{"compound": "LaAlH6", "space_group": "R-3m", "method": "HSE06", "calculated minimum vertical gap between the valence and conduction bands [eV]": 4.04}
{"compound": "SrIBr2", "space_group": "C2/m", "method": "HSE06", "calculated minimum vertical gap between the valence and conduction bands [eV]": 2.73}
{"compound": "CsLiZnO2", "space_group": "C2/c", "method": "HSE06", "calculated minimum vertical gap between the valence and conduction bands [eV]": 4.35, "calculated band gap with SOC [eV]": 4.35}
{"compound": "CuMg2InSe4", "space_group": "I-42m", "method": "HSE06", "calculated minimum vertical gap between the valence and conduction bands [eV]": 1.87, "calculated band gap with SOC [eV]": 1.79}
{"compound": "BaZn2O3", "space_group": "Immm", "method": "HSE06", "calculated minimum vertical gap between the valence and conduction bands [eV]": 3.72}
{"compound": "LiCdPS4", "space_group": "I-4", "method": "HSE06", "calculated minimum vertical gap between the valence and conduction bands [eV]": 4.33}
{"compound": "MgB2C2", "space_group": "Pnnm", "method": "HSE06", "calculated minimum vertical gap between the valence and conduction bands [eV]": 2.62}
{"compound": "Ca3Ag2Zn2P4", "space_group": "P-3m1", "method": "HSE06", "calculated minimum vertical gap between the valence and conduction bands [eV]": 0.09}
{"compound": "orthorhombic chromium(III) molybdate", "method": "r²SCAN+U", "calculated minimum vertical gap between the valence and conduction bands [eV]": 2.96}
{"compound": "Hg3In2Te6", "space_group": "C2", "method": "HSE06", "calculated minimum vertical gap between the valence and conduction bands [eV]": 0.95, "calculated band gap with SOC [eV]": 0.66, "experimental value": "Hg3In2Te6 (defect zincblende, F-43m): band gap 0.72 eV (300 K, direct), band gap 0.73 eV (single crystal, direct)"}
{"compound": "La3Ga3Al2SnO14", "space_group": "P321", "method": "HSE06", "calculated minimum vertical gap between the valence and conduction bands [eV]": 5.65}
{"compound": "Cd4OS3", "space_group": "Pmn21", "method": "HSE06", "calculated minimum vertical gap between the valence and conduction bands [eV]": 1.79}
{"compound": "In2AsP", "space_group": "P-4m2", "method": "HSE06", "calculated minimum vertical gap between the valence and conduction bands [eV]": 0.83, "crystallographic density Dx [g/cm3]": 5.15, "energy relative to the most stable decomposition products [meV per atom]": 7}
{"compound": "Ca2PF", "space_group": "Pmmn", "method": "HSE06", "calculated minimum vertical gap between the valence and conduction bands [eV]": 1.90}
{"compound": "CuSbS", "space_group": "Pnma", "method": "HSE06", "calculated minimum vertical gap between the valence and conduction bands [eV]": 0.79, "calculated band gap with SOC [eV]": 0.66, "crystallographic density Dx [g/cm3]": 5.26, "energy relative to the most stable decomposition products [meV per atom]": 13}
{"compound": "TiSn2O4", "space_group": "P42/mbc", "method": "HSE06", "calculated minimum vertical gap between the valence and conduction bands [eV]": 1.95, "calculated band gap with SOC [eV]": 1.91, "experimental value": "optical gap 1.5 eV (roughly, the onset of the photovoltage, at an unstated temperature, by surface photovoltage spectroscopy, on a powder), band gap 1.5 eV (powder, surface photovoltage spectroscopy)"}
{"compound": "monoclinic Ga2S3", "space_group": "Cc", "method": "HSE06", "calculated minimum vertical gap between the valence and conduction bands [eV]": 2.95, "calculated band gap with SOC [eV]": 2.94, "experimental value": "optical gap 3.44 eV (α, monoclinic), band gap 3.2 eV"}
{"compound": "LiAgF4", "space_group": "C2/c", "method": "HSE06", "calculated minimum vertical gap between the valence and conduction bands [eV]": 3.52}
{"compound": "Li2AgSb", "space_group": "F-43m", "method": "HSE06", "calculated minimum vertical gap between the valence and conduction bands [eV]": 0.91}
{"compound": "karrooite (magnesium dititanate)", "method": "HSE06", "calculated minimum vertical gap between the valence and conduction bands [eV]": 4.58, "crystallographic density Dx [g/cm3]": 3.68, "energy relative to the most stable decomposition products [meV per atom]": -9, "experimental value": "band gap 3.6 eV (298 K), density 3.58 g/cm³"}
{"compound": "InSiTe3", "space_group": "P-31m", "method": "HSE06", "calculated minimum vertical gap between the valence and conduction bands [eV]": 1.26}
{"compound": "NaLi2Sb", "space_group": "Fm-3m", "method": "HSE06", "calculated minimum vertical gap between the valence and conduction bands [eV]": 2.47, "calculated band gap with SOC [eV]": 1.02}
{"compound": "rocksalt barium monoselenide", "space_group": "Fm-3m", "method": "r²SCANh", "calculated minimum vertical gap between the valence and conduction bands [eV]": 3.15, "crystallographic density Dx [g/cm3]": 4.90, "energy relative to the most stable decomposition products [meV per atom]": -345, "experimental value": "smallest direct gap 3.66 eV (NaCl type, single crystal, 2 K, direct gap at X point), density 5.02 g/cm³ (cubic, 298 K)"}
{"compound": "Sr9Cu2Cd4O14", "space_group": "C2/m", "method": "HSE06", "calculated minimum vertical gap between the valence and conduction bands [eV]": 2.98, "crystallographic density Dx [g/cm3]": 5.35, "energy relative to the most stable decomposition products [meV per atom]": 41}
{"compound": "AgSb2F12 (silver(II) hexafluoroantimonate)", "space_group": "P-1", "method": "HSE06", "calculated minimum vertical gap between the valence and conduction bands [eV]": 2.92, "calculated band gap with SOC [eV]": 2.91}
{"compound": "LiSrAs", "space_group": "Pnma", "method": "HSE06", "calculated minimum vertical gap between the valence and conduction bands [eV]": 1.72}
{"compound": "BaZr(BO3)2 (barium zirconium borate)", "space_group": "R-3c", "method": "HSE06", "calculated minimum vertical gap between the valence and conduction bands [eV]": 6.03}
{"compound": "Bi3ScO6", "space_group": "Ia-3", "method": "HSE06", "calculated minimum vertical gap between the valence and conduction bands [eV]": 3.29}
{"compound": "CdAl4Sb4S", "space_group": "R3m", "method": "HSE06", "calculated minimum vertical gap between the valence and conduction bands [eV]": 1.35}
{"compound": "SrAlSiN3", "space_group": "P21", "method": "HSE06", "calculated minimum vertical gap between the valence and conduction bands [eV]": 4.75, "calculated band gap with SOC [eV]": 4.61}
{"compound": "CuSbSe", "space_group": "Pnma", "method": "HSE06", "calculated minimum vertical gap between the valence and conduction bands [eV]": 0.54, "calculated band gap with SOC [eV]": 0.20}
{"compound": "AgGaSeS", "space_group": "Cc", "method": "HSE06", "calculated minimum vertical gap between the valence and conduction bands [eV]": 1.80, "calculated band gap with SOC [eV]": 1.78, "experimental value": "AgGaSeS (alloy, I-42d): band gap 2.33 eV (nanostructure, UV-vis absorption edge extrapolation)"}